[PBEsol] Ta3WIr4 [Pmmm, orthorhombic], Ir-site Pt (PtIr) (next to 4 Ir, 6 Ta and 2 W), 1 in 16: substitution energy = -0.23 eV
[PBEsol] CsRbBi2O5 [P1, triclinic] (remark: doubtful): hole mass (harmonic mean over directions) = 1.334 m_e
[HSE06] BaCu2Ga5 [Immm], Ni substituting for Cu, 1 in 8: density of states within about 0.4 eV of the Fermi level = 0.280 states/eV per atom
[rMS-RPBEl] Ca3Cu4 [R-3, rhombohedral], Cu-site Fe (FeCu) (site 1 of 3), 1 in 16: density of states within about 0.4 eV of the Fermi level = 0.434 states/eV per atom, spin polarisation near the Fermi level = -3.68 %, net spin moment of the cell = 2.175 μB, largest spin moment on one atom = 2.429 μB
[TPSSh] Ag3PS4 [Pmn21]: computed widest gap near the Fermi level = 1.992 eV, computed gap between filled and empty levels = 1.992 eV; vs measured: band gap 2.43 eV (powder, diffuse reflectance)
[HSE06@PBE] Sn2SiGeO8 [C2, monoclinic], neutral O vacancy defect (VO) (site 3 of 4), 24-atom cell: computed widest gap near the Fermi level = 4.115 eV, computed gap between filled and empty levels = 4.115 eV
[PBEsol] In2GaSb3 [C2/m, monoclinic]: shortest distance between two atoms = 2.873 Å
[r2SCAN+SOC] La2RhSi3 [P6/mmm, hexagonal], Si-site Al (AlSi), 1 in 12 (remark: doubtful: it includes the strain energy of another functional's geometry): substitution energy = 0.79 eV
[PBEsol] Mn3Sb, thin (111)-oriented layer, about 9 Å thick, with Fe for the outermost Mn: net moment = 1.61 μB/atom
[HSE06] Y2Pt2In3 [C2/m], (001) surface, 13.6 Å film (remark: doubtful: it includes the strain energy of another functional's geometry): surface energy = 1.09 J/m2
[PBEsol] Zr4Pd3PtIn8 [I4/mmm, tetragonal]: density of states within about 0.4 eV of the Fermi level = 0.456 states/eV per atom, shear modulus (Hill average) = 47.98 GPa, Young's modulus (Hill average) = 127.0 GPa, highest zone-centre vibration of the computed cell = 197.5 cm⁻¹, energy of mixing from ZrPdIn2 and ZrPtIn2 in the P4/mmm structure = -2.346 meV/atom, Poisson's ratio (Hill average) = 0.324
[HSE06] CaCu3Si3GeO12 [R-3, rhombohedral]: transverse speed of sound in a polycrystal = 5.579 km/s, elastic Debye temperature = 899.0 K
[rVV10] W2V2S5Te3 [P3m1, trigonal], neutral W vacancy defect (Va_W) (next to 6 Te), 36-atom cell, from the pure elements: defect formation energy = 1.66 eV
[DSH] Ba2ZnO3 [C2/c, monoclinic], O-site As (AsO) (site 1 of 4), 1 in 12: computed gap between filled and empty levels = 0.000 eV
[r²SCAN] Ti8Nb2C7N [Cc, monoclinic], far pair: density of states within about 0.4 eV of the Fermi level = 0.359 states/eV per atom, interaction energy of the pair (negative for attraction) = -0.022 eV
[LDA] NiTi [P21/m], (100) surface, 5.6 Å film (remark: doubtful: it includes the strain energy of another functional's geometry): surface energy = 2.46 J/m2